[r²SCAN] orthorhombic LaAsTe in No. 62: heat of formation = -1.5 eV atom⁻¹
[r2SCAN+rVV10] orthorhombic PON in No. 24: heat of formation = -1.3 eV atom⁻¹ [expt.: PON (alloy, I-42d): formation enthalpy = -371.7 kJ/mol (298 K, high-temperature solution calorimetry in sodium molybdate melt)]
[r2SCAN+rVV10] monoclinic In4ScP5S20 in No. 5, spin-unpolarized: heat of formation = -0.6 eV atom⁻¹
[r²SCAN] orthorhombic chromium nickel boride (CrNiB3) in No. 63: heat of formation = -0.3 eV atom⁻¹
[r²SCAN] rhombohedral CsCON in No. 167: heat of formation = -1.1 eV atom⁻¹
[r²SCAN] orthorhombic magnesium iridium germanide (MgIrGe) in No. 62: heat of formation = -0.5 eV atom⁻¹
[r²SCAN] AlB2-type TaB2 in No. 191: heat of formation = -0.7 eV atom⁻¹ [expt.: formation enthalpy = -209.2 kJ/mol (298 K)]
[r2SCAN+rVV10] Li3BaCd2P3 in R3m: heat of formation = -0.7 eV atom⁻¹
[r2SCAN+rVV10] tetragonal lead thorium oxide (Pb2ThO4) in No. 139: heat of formation = -2.5 eV atom⁻¹
[r2SCAN+rVV10] orthorhombic thallium zinc chloride (Tl4ZnCl6) in No. 31: heat of formation = -1.3 eV atom⁻¹
[r2SCAN+rVV10] orthorhombic ordered ZnI1.5Cl0.5 in No. 17: heat of formation = -0.8 eV atom⁻¹
[r2SCAN+rVV10] rhombohedral calcium hafnium sulfide (CaHf2S4) in No. 166: heat of formation = -1.8 eV atom⁻¹
[r²SCAN] Ca2B6O11 in P21/c: heat of formation = -2.9 eV atom⁻¹ [expt.: Ca2B6O11 (phase not stated): formation enthalpy = -1290 kcal/mol, or -2.944 eV/atom (single crystal, 298 K)]
[r²SCAN] TeI in R-3m: heat of formation = 0.0 eV atom⁻¹ [expt.: TeI (α, P-1): formation enthalpy = -7.91 kJ/mol (298.15 K, e.m.f.)]
[r²SCAN] tetragonal cadmium thallium lead antimonide (CdTlPbSb) in No. 129: heat of formation = 0.0 eV atom⁻¹
[r²SCAN] CdZrTeO6 in P312: heat of formation = -2.0 eV atom⁻¹
[r²SCAN] monoclinic GdHS2 in No. 11: heat of formation = -1.5 eV atom⁻¹
[r²SCAN] tetragonal intermetallic Mg4Au3Bi in No. 123: heat of formation = -0.5 eV atom⁻¹
[r²SCAN] rhombohedral Ni4Ge3P9 in No. 146: heat of formation = -0.3 eV atom⁻¹
[LDA] tetragonal intermetallic Zr2NbAu in No. 131: heat of formation = -0.3 eV atom⁻¹
[optB86b-vdW] rhombohedral potassium mercury fluoride (KHgF3) in No. 161: heat of formation = -2.1 eV atom⁻¹
[PBEsol] tetragonal potassium nickel phosphide (KNiP3) in No. 119: heat of formation = -0.2 eV atom⁻¹
[rev-vdW-DF2] SnAs4 in R-3m: heat of formation = 0.1 eV atom⁻¹
[r²SCAN] Mg2GeTe4 in Pnma: heat of formation = -0.6 eV atom⁻¹
[PBEsol] hexagonal thorium rhodium phosphide (ThRhP) in No. 194: heat of formation = -1.4 eV atom⁻¹
[r²SCAN] tetragonal intermetallic Li4Hg in No. 87: heat of formation = -0.2 eV atom⁻¹
[r2SCAN+rVV10] Ba4HgBi2 in I4/mcm: heat of formation = -0.8 eV atom⁻¹
[r2SCAN+rVV10] rhombohedral bismuth magnesium iodide (Bi2MgI2) in No. 166: heat of formation = -0.7 eV atom⁻¹
[r²SCAN] hexagonal palladium hydride (PdH) in No. 186: heat of formation = -0.1 eV atom⁻¹
[r²SCAN] L21 InAg2Pr: heat of formation = -0.4 eV atom⁻¹
[PBEsol] rhombohedral Li2GeWO6 in No. 146: heat of formation = -2.1 eV atom⁻¹
[r2SCAN+rVV10] CsW3Se9 in P1: heat of formation = -0.6 eV atom⁻¹